Calculated properties

Ti4GeSi7 [P-1], (110) surface, ending in Ge (out of TiGe) over Ti (out of TiGe) and Si / DFT-r2SCAN / work function Φ 4.5 eV
Cr2Te3 [P-31c], (0001) surface, ending in Cr over 3 Te / DFT-r2SCAN / work function Φ 3.9 eV
Zr2NiPdCu2In2 [P-4m2], (001) surface, ending in PdCu over ZrIn / DFT-r2SCAN / work function Φ 4.4 eV
Zr5Te6 (11-20) [No. 164], terminated by ZrTe2 (out of Zr3Te6), with Zr beneath / r2SCAN+rVV10 / work function Φ 4.0 eV
LaPdGe2 (010) [No. 63], La-terminated, with Ge beneath / DFT-r2SCAN / work function Φ 2.2 eV
Ti3Fe2Ga3 (10-10) [No. 189], terminated by half a plane of TiGa, with Ga beneath / DFT-r2SCAN / work function Φ 4.2 eV
Tb4Bi3 [I-43d], (211) surface, ending in half a plane of Tb over Tb and Bi / r2SCAN+rVV10 / work function Φ 2.9 eV
Ti3TaN (111) [No. 221], terminated by half a plane of N, with Ti3Ta beneath / DFT-r2SCAN / work function Φ 4.5 eV
LaPtGa2Al4 (100) [No. 123], LaPtAl2-terminated, with Ga2Al2 beneath / DFT-r2SCAN / work function Φ 4.0 eV
Ca2AuSi2 [C2/m], (010) surface, ending in Ca2AuSi2 over Ca2AuSi2 / DFT-r2SCAN / work function Φ 3.3 eV
EuNbO3 [Imma], (101) surface, ending in O over Nb2O2 / DFT-r2SCAN / work function Φ 1.9 eV
BaRhIrO6 (10-10) [No. 149], BaO2-terminated, with Ir beneath / DFT-r2SCAN / work function Φ 3.6 eV
NdCuIn [P-62m], (11-21) surface, ending in half a plane of CuIn over 2 Cu / DFT-r2SCAN / work function Φ 3.6 eV
Pt3CuAg2 (0001) [No. 164], Ag-terminated, with Pt and Cu beneath / DFT-r2SCAN / work function Φ 4.8 eV
BC8 silicon (211), Si-terminated, with Si, Si and 2 Si beneath / DFT-r2SCAN / work function Φ 4.8 eV [experiment: Si (diamond, Fd-3m): work function = 4.85 eV (photoelectric effect and contact potential difference)]
HfFeGe (0001) [No. 189], Hf3Ge-terminated, with Fe3Ge2 beneath / DFT-r2SCAN / work function Φ 3.9 eV
HfNbGaC (0001) [No. 164], Ga-terminated, with Nb beneath / DFT-r2SCAN / work function Φ 4.2 eV
TaSe4 (110) [No. 124], Se-terminated, with Se and Ta beneath / DFT-r2SCAN / work function Φ 4.1 eV
Zr3Ru4In (10-11) [No. 166], In-terminated, with Ru beneath / DFT-r2SCAN / work function Φ 4.1 eV
Rb4Au7Sn2 (10-11) [No. 166], terminated by half a plane of Au, with RbAu beneath / DFT-r2SCAN / work function Φ 3.0 eV
SrMg4Ge2 (110) [No. 136], terminated by half a plane of Mg, with Mg2Ge beneath / DFT-r2SCAN / work function Φ 3.4 eV
SrPt3Al2 (0001) [No. 191], SrAl2-terminated, with 3 Pt beneath / DFT-r2SCAN / work function Φ 3.9 eV
Cu2HgSnSe2S2 (110) [No. 5], Hg-terminated, with Se beneath / DFT-r2SCAN / work function Φ 5.4 eV
CaRh2Ge2 (001) [No. 139], terminated by half a plane of Ca, with Ge beneath / DFT-r2SCAN / work function Φ 2.2 eV
Mn2CoSn [Imm2], (001) surface, ending in Mn over Co / DFT-r2SCAN / work function Φ 4.3 eV
Mn5Si (010) [No. 65], terminated by 2 Mn, with 2 Mn and Si beneath / DFT-r2SCAN / work function Φ 4.0 eV
ScRh3Ga2 (0001) [No. 164], Rh-terminated, with Ga beneath / DFT-r2SCAN / work function Φ 4.6 eV
VIrGe (311) [No. 216], Ir-terminated, with Ge beneath / DFT-r2SCAN / work function Φ 4.3 eV
CoBe5 (111) [No. 216], Be-terminated, with Be and Co beneath / DFT-r2SCAN / work function Φ 5.1 eV
BaBi2O5 (021) [No. 63], O-terminated, with O and Bi beneath / DFT-r2SCAN / work function Φ 5.0 eV
TiCuSi (001) [No. 62], Cu-terminated, with Si beneath / DFT-r2SCAN / work function Φ 4.5 eV
Fe5Al4Si (001) [No. 123], Al-terminated, with Fe, Al, Fe, Al and Fe beneath / DFT-r2SCAN / work function Φ 4.4 eV